Calculated properties

* hexagonal KBC (space group P6̄m2): GGA-PBEsol formation energy per atom 0.21 eV/atom
* monoclinic AlBiS₃ (space group P2₁/m): r²SCAN ⟨d⟩ from the Al site to its 6 NNs 2.435 angstrom
* monoclinic ZrIn₂F₆ (space group C2/m), +1% uniaxial strain along [100]: PET-MAD-S 1.6 (machine-learned potential) strain energy 0.212 meV atom⁻¹, uniaxial stress σ (positive in tension) 0.339 GPa
* tetragonal CuPd₂ (space group I4/mmm): r²SCAN theoretical density 11.08 g/cm3, mean nearest-neighbour distance 2.617 angstrom, lattice parameter along the a axis 2.729 angstrom, c-axis lattice parameter 11.13 angstrom, ⟨d⟩ from the Pd site to its 12 NNs 2.715 angstrom
* trigonal ordered Sn₀.₁₂₅Si₀.₃₇₅Ge₀.₅ (space group P3m1), at 0.5 GPa: CHGNet 0.3.0 (machine-learned potential) volume 23.5 Å3/atom
* orthorhombic MoLuN₃ (space group Ama2): HSEsol computed band gap 1.90 eV
* hexagonal In₃Zr₄ (space group P6/mmm): MACE-MPA-0 (machine-learned potential) (remark: without LO-TO splitting) highest Γ-point phonon frequency 207 cm-1
* trigonal AlGeO₃ (space group P3̄1m): LAK computed minimum direct energy gap 4.448 eV
* 2H-tungsten(IV) telluride: HSE computed band gap 1.26 eV; vs experiment: WTe2 (Pmn21): band gap 0.07 eV (nanostructure, 1 layer, micro-focus laser ARPES at 30-40 K)
* monoclinic SnBa₂Te₃ (space group C2/m): GGA-PBEsol volume 38.3 Å3/atom
* monoclinic SnCaN₂O₈ (space group C2/m): HSE (remark: without LO-TO splitting) highest Γ-point phonon frequency 1177 cm-1
* tetragonal Cd₂Sr₂SiGe (space group P4mm): PET-MAD-S 1.6 (machine-learned potential) volume 25.8 Å3/atom